Simulation summary

Crystal & Symmetry & Case & Method & Remark & Result & expt. \\
\hline
orthorhombic CsSnClIBr & Pmmm, no. 47 & 2:2 superlattice & GGA-PBEsol & - & directionally averaged hole effective mass (harmonic mean) 0.359 m0 & - \\
trigonal zinc manganese sulfide (ZnMnS2) & P3m1, no. 156 & - & HSE & - & net magnetization 1.25 Bohr magnetons per atom & - \\
monoclinic intermetallic CuAgPdSn & Pm, no. 6 & 1:1 superlattice & PET-OMat-S (machine-learned potential) & - & bulk modulus 107 GPa & - \\
MoWGe2Si2 & Cmmm & 1 + 1 superlattice & WC & - & calculated electronic band gap 0.00 eV & - \\
C & - & 2D sheet, two stacked monolayers, same orientation, carbon over hollow sites & LDA & doubtful & workfunction 4.52 eV & - \\
GeSSe & P3m1 & - & LDA & - & formation energy from the elements -0.31 eV per atom & - \\
lead chloride (PbCl2) & - & 2D sheet, parallel bilayer, Cl-on-Cl stacking & HSE06@PBE & - & ionisation energy 8.06 eV & - \\
AlSb & F-43m & - & PBE+D3(BJ) & - & formation energy from the elements -0.09 eV per atom & formation enthalpy = -50.4 kJ/mol \\
Ge4S3Se4Te & P3m1 & - & r2SCAN+D3(BJ) & - & electronic DOS in a window of about ±0.4 eV centered on the Fermi energy 0.278 states/eV per atom & - \\
indium sulfide (InS) & - & 2D sheet, double layer, interlayer rotation 180°, S–S eclipsed across the interface & HSE06@PBE & - & calculated electronic band gap 2.30 eV & - \\
BiSbSe2Te & - & 2D sheet, bilayer, one layer rotated by 180°, Se directly above Te & LDA & - & calculated electronic band gap 0.54 eV & - \\
monoclinic ordered Ta0.5Nb0.5Re & C2/m, no. 12 & - & LAK & - & atomic volume 16.7 Å3/atom & - \\